wurtzite mercury(II) telluride was studied in Stillinger-Weber (force field), where its volume equals 33.7 Å³/atom. Experimentally, HgTe (F-43m) has a volume of 33.70 Å³/atom (diffraction).
Cr3Si-type Nb3Pt (+1% biaxial strain in the (001) plane) was studied in r2SCAN, where its volume equals 17.5 Å³/atom. Measurements on unstrained Nb3Pt (Pm-3n) find a volume of 16.96 Å³/atom (diffraction).
Within PBEsol+D3(BJ), Al2AsGaSb2 (P3m1) is found to have a volume of 26.5 Å³/atom.
HfO3Sn (Pm-3m) was studied in PBEsol (remark: doubtful), where its volume equals 13.7 Å³/atom.
Within PBE, ordered Ta0.5Nb0.5N (C2/m) (at 1.5 GPa) is found to have a volume of 10.8 Å³/atom.
Ga6N5As (R32) was studied in r2SCAN+rVV10, where its volume equals 15.2 Å³/atom.
Within PET-MAD-S 1.6 (machine-learned potential), rhombohedral double perovskite Ba2BiO6Ta (-3% biaxial strain in the (0001) plane) is found to have a volume of 15.3 Å³/atom.
CaPbTi2O6 (Amm2) was studied in PBE, where its volume equals 13.3 Å³/atom.
ordered W0.5Mo0.5N (P-3m1) was studied in r2SCAN, where its volume equals 10.1 Å³/atom.
Within GFN1-xTB (tight binding), ordered Si0.5Sn0.5 (P3m1) (-1.5% biaxial strain in the (0001) plane) is found to have a volume of 26.9 Å³/atom.
CuNi2Sn (Amm2) was studied in PBE, where its volume equals 13.4 Å³/atom. As measured, CuNi2Sn (Fm-3m) has a volume of 13.05 Å³/atom (diffraction).
Within GFN1-xTB (tight binding), AlGaInP3 (P3m1) (-2% biaxial strain in the (0001) plane) is found to have a volume of 22.6 Å³/atom.
Within PBEsol, niobium monophosphide (I4_1md) (+2.25% biaxial strain in the (001) plane) is found to have a volume of 15.9 Å³/atom.
Within MS2, CsCl-type RuZr is found to have a volume of 17.1 Å³/atom. As measured, it has a volume of 17.21 Å³/atom (diffraction).
Mg2O6SiTi (R3) was studied in PBEsol, where its volume equals 9.5 Å³/atom.
Within Stillinger-Weber (force field), Zn5S2Se2Te (R3m) (-0.8% biaxial strain in the (0001) plane) is found to have a volume of 22.7 Å³/atom.
ClNNa2 (P-6m2) was studied in r2SCAN, where its volume equals 18.5 Å³/atom.
N2VW (R-3m) (at 5 GPa) was studied in PBE (remark: doubtful), where its volume equals 9.4 Å³/atom.
MgO3Zn2 (P2/m) was studied in PBE, where its volume equals 10.0 Å³/atom.
Ca2Pb3Sn3 (P-4m2) was studied in PET-OMAD-S (machine-learned potential), where its volume equals 27.3 Å³/atom.
C2SnTi (R-3m) (at 6 GPa) was studied in PBE, where its volume equals 11.8 Å³/atom.
O3PrTi (R-3c) was studied in PET-OMat-S (machine-learned potential), where its volume equals 12.4 Å³/atom.
Within LAK, AlAs2Ga3P2 (Amm2) is found to have a volume of 22.3 Å³/atom.
Within PBE, Co4RuSi10 (Immm) (-1.5% biaxial strain in the (001) plane) is found to have a volume of 13.1 Å³/atom.